Calculated properties

K₂AsHF₆ in P1, no. 1
functional: DFT-HSE06
computed widest gap near the Fermi level: 6.574 eV
computed gap between filled and empty levels: 6.574 eV

Cs₂GeP₂ in Ibam, no. 72, Al_{Ge} center, site fraction 1/6
functional: DFT-r2SCAN
computed widest gap near the Fermi level: 1.424 eV
computed gap between filled and empty levels: 0.000 eV

Ga₅Al₃Te₃Se₅ in P3m1, no. 156, Bi_{Se} center (site 5 of 5), site fraction 1/15
functional: r2SCAN+rVV10
computed widest gap near the Fermi level: 0.218 eV
computed gap between filled and empty levels: 0.000 eV

Sr₂ScRuO₆ in R3̄, no. 148, neutral Liᵢ center, supercell of 30 atoms
functional: DFT-HSE06
remark: not the ground state; doubtful
computed widest gap near the Fermi level: 0.867 eV

titanium trisulfide (TiS₃) in P2₁/m, no. 11, Ni_{S} center (site 2 of 3), dopant: Ni, 8.33%
functional: DFT-HSE06
computed widest gap near the Fermi level: 0.658 eV
computed gap between filled and empty levels: 0.658 eV
experiment: undoped TiS3 (P21/m): band gap = 1.07 eV (optical absorption)

ScInS₃, neutral Vac_{S} center (next to 1 In and 2 Sc) in a sheet, supercell of 20 atoms
functional: DFT-HSE06
computed widest gap near the Fermi level: 2.476 eV
computed gap between filled and empty levels: 2.476 eV

Mn₂Cr₃AlSe₈ in R3̄m, no. 166, S_{Se} center (next to 3 Cr and 1 Mn), site fraction 1/16
functional: DFT-HSE06
computed widest gap near the Fermi level: 1.196 eV
computed gap between filled and empty levels: 1.196 eV
net spin moment of the cell: 38 μB
largest spin moment on one atom: 4.504 μB

trigonal Se in P3121
functional: MVS
computed widest gap near the Fermi level: 1.541 eV
computed gap between filled and empty levels: 1.541 eV
experiment: band gap = 1.81 eV

orthorhombic silicon disulfide, Ge_{Si} center, site fraction 1/16
functional: DFT-r2SCAN
computed widest gap near the Fermi level: 2.854 eV
computed gap between filled and empty levels: 2.854 eV

RbK2Cu3As2 in R-3m, neutral K vacancy, 32-atom cell
functional: DFT-r2SCAN
computed widest gap near the Fermi level: 1.260 eV
computed gap between filled and empty levels: 0.000 eV

YLuSc₂O₆ in R3, no. 146, neutral Sc_{Lu} center, supercell of 40 atoms
functional: OFR2
computed widest gap near the Fermi level: 4.478 eV
computed gap between filled and empty levels: 4.478 eV

wadsleyite (magnesium orthosilicate) in Imma, no. 74
functional: GW (G0W0@r2SCAN)
computed widest gap near the Fermi level: 7.894 eV
computed gap between filled and empty levels: 7.894 eV
experiment: Mg2SiO4 (forsterite, Pnma): band gap = 8.8 eV

Ga3P2As in P3m1, In substituting for Ga (site 2 of 6), 1 in 24
functional: DFT-PBEsol
computed widest gap near the Fermi level: 0.857 eV
computed gap between filled and empty levels: 0.857 eV

RbCl₂ in I4/mmm, no. 139, neutral Rbᵢ center, supercell of 30 atoms
functional: DD-RSH-CAM
remark: doubtful
computed widest gap near the Fermi level: 1.618 eV
computed gap between filled and empty levels: 1.155 eV

LiLa2FeO6 in R-3, S substituting for O, 8.33% S
functional: DFT-HSE06
remark: not the ground state
computed widest gap near the Fermi level: 1.500 eV
computed gap between filled and empty levels: 1.500 eV
net spin moment of the cell: 6 μB
largest spin moment on one atom: 2.844 μB

potassium niobate (KNbO<sub>3</sub>) in Fd-3m, no. 227, K-site Rb, substitution level 1/8
functional: DFT-HSE06
computed widest gap near the Fermi level: 4.634 eV
computed gap between filled and empty levels: 4.634 eV

chalcopyrite cadmium silicon arsenide in I4̄2d, no. 122, Ge_{As} center, site fraction 1/16
functional: r2SCAN+D3(BJ)
computed widest gap near the Fermi level: 0.785 eV
computed gap between filled and empty levels: 0.113 eV
experiment: CdSiAs2 (chalcopyrite, I-42d): band gap = 1.52 eV (300 K, direct, undoped)

antifluorite lithium oxide, Cd_{Li} center, site fraction 1/32
functional: DD-r2SCANH
computed widest gap near the Fermi level: 4.522 eV
computed gap between filled and empty levels: 2.837 eV
net spin moment of the cell: 1 μB
largest spin moment on one atom: 0.136 μB
experiment: undoped Li2O (Fm-3m): band gap = 8.0 eV (single crystal)

keatite (SiO2) in P43212
functional: MVS
computed widest gap near the Fermi level: 6.897 eV
computed gap between filled and empty levels: 6.897 eV
experiment: SiO2 (phase not stated): band gap = 9.0 eV (indirect)

MgZn₃STe₃ in Pm, no. 6
functional: CAM-B3LYP+SOC
computed widest gap near the Fermi level: 3.833 eV
computed gap between filled and empty levels: 3.833 eV

chalcopyrite zinc tin arsenide in I4̄2d, no. 122, Cd_{Sn} center, site fraction 1/10
functional: DFT-HSE06
computed widest gap near the Fermi level: 0.602 eV
computed gap between filled and empty levels: 0.000 eV
experiment: undoped ZnSnAs2 (I-42d): band gap = 0.7 eV (polycrystal, thermal gap from Arrhenius slope of high-temperature conductivity)

silver aluminium sulfide (AgAlS₂) in P3m1, no. 156
functional: PBE0
computed widest gap near the Fermi level: 3.576 eV
computed gap between filled and empty levels: 3.576 eV
experiment: AgAlS2 (I-42d): band gap = 3.13 eV (single crystal, room-temperature gap)

CaCu₃Sn₄O₁₂ in Im3̄, no. 204, N_{O} center, site fraction 1/24
functional: DFT-r2SCAN
computed widest gap near the Fermi level: 0.629 eV
computed gap between filled and empty levels: 0.629 eV

HgZnTe2 in P1, neutral Te vacancy (site 2 of 6), 24-atom cell
functional: DFT-PBEsol
computed widest gap near the Fermi level: 0.367 eV
computed gap between filled and empty levels: 0.367 eV

indium monosulfide (InS), Ga_{In} center in a sheet, site fraction 1/18
functional: HSE12s
computed widest gap near the Fermi level: 2.581 eV
computed gap between filled and empty levels: 2.581 eV

BiTaO4 in P-1, Re substituting for Ta (site 1 of 2), 1 in 4
functional: optB88-vdW
computed widest gap near the Fermi level: 1.473 eV
computed gap between filled and empty levels: 0.000 eV
experiment: undoped BiTaO4 (P-1): band gap = 2.77 eV (powder, UV-visible diffuse reflectance)

MgZnO2 in C222, neutral Mg vacancy (site 2 of 2), 24-atom cell
functional: DFT-HSE06
computed widest gap near the Fermi level: 1.554 eV
computed gap between filled and empty levels: 1.405 eV
net spin moment of the cell: 2 μB
largest spin moment on one atom: 0.478 μB
experiment: Mg0.5Zn0.5O (alloy): band gap = 4.5 eV (film)

spinel magnesium orthogermanate, P_{Ge} center, site fraction 1/8
functional: DFT-HSE06
computed widest gap near the Fermi level: 4.982 eV
computed gap between filled and empty levels: 0.000 eV
experiment: Mg2GeO4 (spinel, Fd-3m): optical gap = 5.1 eV (film, spectroscopic ellipsometry)

Ga5Al3P3As5 in P3m1, neutral Al-on-P antisite (site 2 of 3), 48-atom cell
functional: DFT (LDA)
computed widest gap near the Fermi level: 0.215 eV
computed gap between filled and empty levels: 0.000 eV

magnesium metasilicate perovskite, Co_{Mg} center, site fraction 1/8
functional: HSE12s
computed widest gap near the Fermi level: 6.817 eV
computed gap between filled and empty levels: 6.817 eV
net spin moment of the cell: 3 μB
largest spin moment on one atom: 2.693 μB
experiment: undoped MgSiO3 (enstatite, Pbca): band gap = 8.8 eV (300 K, normal-incidence specular reflectance)

SrLa₂SnO₆ in P2₁/c, no. 14
functional: DFT-HSE06
computed widest gap near the Fermi level: 3.439 eV
computed gap between filled and empty levels: 3.439 eV

zinc silicate-II
functional: r2SCANh
computed widest gap near the Fermi level: 4.323 eV
computed gap between filled and empty levels: 4.323 eV
experiment: Zn2SiO4 (willemite, R-3): band gap = 5.4 eV